compound & symmetry & functional & result & measured \\
\hline
α-sodium thioantimonate & - & LAK & lattice constant a 7.131 Å; lattice constant c 7.437 Å & a = 7.145, c = 7.277 Å (tetragonal) \\
hemimorphite (Zn$_{4}$Si$_{2}$O$_{7}$(OH)$_{2}$·H$_{2}$O) & - & GGA-PBEsol & lattice constant a 8.419 Å; lattice constant b 10.747 Å; lattice constant c 5.061 Å & a = 8.37, b = 10.722, c = 5.118 Å (orthorhombic hemimorphite, single crystal, single-crystal X-ray diffraction, on the paper's own axes) \\
Ba$_{2}$RbP$_{5}$O$_{15}$ & Pc & GGA-PBE & lattice constant a 8.843 Å; lattice constant b 7.451 Å; lattice constant c 14.153 Å; cell angle β 128.60 degrees & - \\
Ga$_{2}$BaGe$_{2}$O$_{8}$ & P2$_{1}$/c & HSEsol & lattice constant a 8.714 Å; lattice constant b 9.875 Å; lattice constant c 9.336 Å; cell angle β 90.38 degrees & - \\
Lu$_{7}$CsSe$_{11}$ & Cmce & B3LYP & lattice constant a 16.323 Å; lattice constant b 14.149 Å; lattice constant c 19.911 Å & a = 15.849, b = 13.858, c = 19.509 Å (293 K, diffraction, on the paper's own axes) \\
chalcopyrite silver indium sulfide & I-42d & vdW-DF2 & lattice constant a 6.129 Å; lattice constant c 11.724 Å & a = 5.82 Å (chalcopyrite, 300 K) \\
Al$_{2}$Fe$_{3}$Si$_{4}$ & Cmcm & PBE0 & lattice constant a 3.596 Å; lattice constant b 12.165 Å; lattice constant c 9.977 Å & a = 3.669, b = 12.385, c = 10.147 Å (293 K, diffraction, on the paper's own axes) \\
B2 nickel monoaluminide & - & LAK & lattice constant a 2.892 Å & a = 2.88 Å (B2, kappa-iii precipitate in cast nickel-aluminium bronze) \\
Nb$_{3}$Se$_{5}$Cl$_{7}$ & P2$_{1}$/m & r2SCAN meta-GGA & lattice constant a 8.073 Å; lattice constant b 12.711 Å; lattice constant c 8.320 Å; cell angle β 108.37 degrees & - \\
Ag3CuS2 & I41/amd & r²SCAN+D4 & lattice constant a 8.226 Å; lattice constant c 12.549 Å & a = 8.673, c = 11.756 Å (jalpaite) \\
B19 PtTi & - & GGA-PBE & lattice constant a 4.633 Å; lattice constant b 2.775 Å; lattice constant c 4.880 Å & a = 4.59 Å (powder, X-ray diffraction, on the paper's own axes) \\
sodium hexatitanate (Na$_{2}$Ti$_{6}$O$_{13}$) & C2/m & GGA-PBE & lattice constant a 15.259 Å; lattice constant b 3.753 Å; lattice constant c 9.278 Å; cell angle β 99.14 degrees & - \\